crystal, symmetry, case, experimental value, functional, remark, result
orthorhombic SiSe2, -, -, volume = 28.25 Å³/atom (diffraction), GGA-PBE, -, volume 37.0 Å³ per atom
InSb2S4Cl, C2/m, -, "volume = 24.32 Å³/atom (293 K, diffraction)", PBE0, -, volume 25.6 Å³ per atom
rutile-type FeF2, -, -, "a = 4.695, c = 3.31 Å (rutile)", BLYP, -, a-axis length 4.774 Å; cell parameter along the c axis 3.378 Å
LiGaO2, #33, r2SCAN-optimized structure, "electronic permittivity = 2.931 (along b, ellipsometry)", r2SCAN with independent particles and r2SCAN's gap, -, high-frequency relative permittivity 3.17
Ag2WO4, #34, -, "optical gap = 3.22 eV (at an unstated temperature, on a commercial sample)", r2SCAN0, -, "calculated smallest direct band-gap energy Eg,dir 4.43 eV"
CeN, #225, -, a = 5.021 Å (B1), rVV10, -, a-axis length 5.110 Å
HoRh2, #227, -, a = 7.426 Å (C15 Cu2Mg type), r2SCAN+D3, -, a-axis length 7.425 Å
chalcopyrite CdSnP2, -, -, a = 5.9 Å, PBE+D3, -, a-axis length 5.906 Å; cell parameter along the c axis 11.567 Å
chalcopyrite ZnGeAs2, #122, -, "a = 5.672, c = 11.153 Å (chalcopyrite, 298 K)", r2SCAN0, -, a-axis length 5.652 Å; cell parameter along the c axis 11.142 Å
Ca2InNbO6, #14, -, volume = 12.52 Å³/atom (diffraction), r2SCAN+rVV10, -, volume 12.4 Å³ per atom
α-SnSe, #62, based on the r²SCAN-rVV10 crystal structure, refractive index = 3.595 (extrapolated to infinite wavelength), r²SCAN, "of the electrons alone, at long wavelengths", refraction index 3.88; birefringence 0.259
L21 Co2TiAl, -, -, -, r2SCAN-L, -, volume 12.5 Å³ per atom